First-principles data

- tetragonal Hf2Mn (#139): HSE03+SOC calculated E_g 0.00 eV
- monoclinic Ba2CoGe (#8): r²SCAN calculated E_g 0.00 eV
- tetragonal LuTi2Al4 (#139): HSE calculated E_g 0.00 eV
- WPt5 (P-62m), +3% uniaxial strain along [1-100]: HSE calculated E_g 0.00 eV
- scheelite-type YVO4 (I41/a): HSE calculated E_g 4.35 eV; vs experimental value: YVO4 (zircon, I41/amd): band gap 3.8 eV (single crystal, optical absorption and reflectance)
- tetragonal Rb2TiCl4Br2 (#139): HSE calculated E_g 3.00 eV
- rhombohedral RbCrS2 (#160), -2% biaxial strain in the (10-10) plane: PBEsol0 (remark: doubtful: the step to a band edge, which was taken from another method's bands, may not hold here) calculated E_g 3.04 eV
- monoclinic YScIn2N4 (#10): GGA-PBEsol calculated E_g 1.77 eV
- Ni2Ga2Sn (P-3m1), -1.5% biaxial strain in the (0001) plane: HSE03 calculated E_g 0.00 eV
- tetragonal RbMgH2F (#123), +2.25% uniaxial strain along [110], other dimensions held: HSE calculated E_g 3.70 eV
- trigonal BaNiZnF6 (#149): LDA calculated E_g 1.37 eV
- hexagonal RbCuSe (#187): HSE calculated E_g 1.22 eV
- tetragonal ordered Zr0.5Ti0.5O2 (#119): GGA-PBEsol calculated E_g 2.25 eV; vs experimental value: Zr0.5Ti0.5O2 (alloy, Pbcn): band gap 3.65 eV (diffuse reflectance at room temperature)
- rhombohedral Ag2PtF6 (#148), +0.75% shear strain between [1-100] and [0001]: DD-r²SCANH calculated E_g 6.21 eV
- orthorhombic Ag10PtAu (#69): HSEsol calculated E_g 0.00 eV
- rock-salt CaTe (Fm-3m), +4.5% biaxial strain in the (110) plane: OFR2 calculated E_g 1.60 eV; vs experimental value: unstrained CaTe (Fm-3m): optical gap 4.1 eV
- rhombohedral Zn3C (#166): BEEF-vdW calculated E_g 0.00 eV
- trigonal Bi3Sb2Se (#164), on the lattice of Bi3Sb2Te: HSE calculated E_g 0.00 eV
- Al2InB2As5 (Cm): evGW0@PBEsol calculated E_g 0.98 eV
- hexagonal RbScO2 (#194), at 1.5 GPa: evGW0@PBEsol calculated E_g 5.83 eV
- tetragonal Zr3Au2Ga (#123): HSE calculated E_g 0.00 eV
- tetragonal La2ScInN (#123): HSE calculated E_g 0.00 eV
- lithium niobate-type MgTiO3, +2% uniaxial strain along [11-20]: LDA+U calculated E_g 3.83 eV; vs experimental value: unstrained MgTiO3 (R-3): band gap 3.7 eV (298 K)
- trigonal AuMgBi (#156): GGA-PBEsol calculated E_g 0.00 eV